Calculated properties

Formula & Space group & System & measured & Theory & Remark & Result \\
\hline
V13S24 & #148 & - & - & r²SCAN, with faces that a learned potential relaxed and DFT didn't & - & formation energy of a 5 nm nanoparticle from MLIP-relaxed slabs (no DFT relaxation) -0.986 eV atom⁻¹ \\
PbO & #62 & - & PbO (P4/nmm): volume 19.88 Å³/atom (300 K, diffraction) & r²SCAN+rVV10 & - & volume per atom 19 Å^3/atom \\
Pt2W2C & #164 & - & - & r2SCAN & - & total magnetic moment per atom 0.0 μB/atom \\
chalcopyrite CdGeAs2 & I-42d & - & shear modulus 29.5 GPa, Young's modulus 76.2 GPa & r2SCAN & - & G-modulus 31 GPa; E 80 GPa \\
RuCo2O6 & #148 & - & - & r²SCAN+rVV10 & - & exfoliation energy per unit area 24.6 meV/Å^2 \\
W3InO6 & #2 & - & - & r2SCAN & - & volume per atom 15 Å^3/atom \\
Ga2CuIr & #67 & (100) facet & - & r2SCAN & - & E_surf 1.4 J/m² \\
Ni40Co39 & #87 & - & - & r2SCAN & - & site magnetic moment (max.) 2.08 μB; magnetic polarization J 1.40 T; absolute spin polarisation at the Fermi level 59 %; energetic preference for ferromagnetism over the lowest-lying alternative ordering 52 meV per magnetic atom \\
HfBaGe2O7 & #14 & ion: H, by: interstitial, directions: 3 & - & a search for hops corrected in HSE06 (with a learned potential, which alone relaxed some or all structures) & - & Em (H_i, 3D, HSE06) 1.07 eV \\
Rb2Zn2BeSe4 & Ibam & - & - & HSE06 & - & volume per atom 26 Å^3/atom \\
RuSi2 & #12 & - & - & r2SCAN & - & spin polarization P of the electric current (P < 0 for minority spin) 0.00 %; lowest intraband plasma frequency over all polarization directions 1.01 eV; largest principal value of the plasma frequency tensor 1.85 eV; product of bulk resistivity and electron mean free path 64.4 10⁻¹⁶ Ω m²; ρλ along the best axis 40.4 10⁻¹⁶ Ω m²; worst-axis ρλ product 119.8 10⁻¹⁶ Ω m² \\
BaO4 & #141 & - & - & r2SCAN & the magnetic order is undecided & site magnetic moment (max.) 0.33 μB; magnetic polarization J 0.12 T; energetic preference for ferromagnetism over the lowest-lying alternative ordering 0.0 meV per magnetic atom \\
SrRaSi2N4 & #14 & - & - & r²SCAN+rVV10 & - & compression modulus 106 GPa \\
Mo2O5 & #12 & - & - & r²SCAN+U & - & OER overpotential 1.59 V; reaction free energy of the OH* → O* step 0.55 eV; ΔG(*OH) 0.72 eV; unsigned offset of the step free energy ΔG(OH → O) from 1.6 eV 1.05 eV \\
GaIr2As & #31 & - & - & r²SCAN+rVV10 & - & ρ_calc 14.19 g cm⁻³; decomposition energy (negative if stable) 131 meV atom⁻¹; cohesive energy per atom 5.62 eV atom⁻¹; N(EF) 0.61 per eV per atom \\
NiPt & P63/mmc & (10-10) surface & - & r2SCAN & on (10−10), O next to Ni, H to Pt & activation barrier Ea for dissociative adsorption of H2O(g) calculated with the r2SCAN functional 0.20 eV; H2O dissociation barrier relative to the adsorbed molecule at the r2SCAN level 0.83 eV; transition-state energy ETS for dissociative adsorption of H2O (r²SCAN) 0.2 eV; r2SCAN energy of H2O fragments coadsorbed on neighboring sites -0.52 eV \\
UAu2Al2 & P4/nmm & - & - & r2SCAN & - & formation enthalpy -0.5 eV atom⁻¹ \\
HfInCuS3 & #63 & - & - & HSE06 & - & theoretical Eg^dir 1.51 eV; theoretical band gap in the presence of spin-orbit coupling 1.47 eV \\
Mo3ON & #164 & (10-13) facet & - & r2SCAN & - & vacuum work function 4.9 eV \\
Zn3Ni2Si & #227 & (331) facet, no spin & - & r2SCAN & - & E_surf 1.6 J/m² \\
Cs5AsS4 & #36 & (010) facet & - & r²SCAN+rVV10 & - & semilocal ionisation potential IP = E_vac − EV 3.27 eV; E_vac − E_CBM (semilocal DFT) 1.25 eV \\
B3 BeTe & - & - & smallest direct gap 4.1 eV (298 K) & HSE06 & - & theoretical Eg^dir 4.49 eV \\
ScCa2NaSb2N6 & #12 & - & - & HSE06 & - & theoretical Eg^dir 2.98 eV; theoretical band gap in the presence of spin-orbit coupling 2.98 eV \\
AlWP3O12 & #148 & - & - & r2SCAN & - & compression modulus 70 GPa \\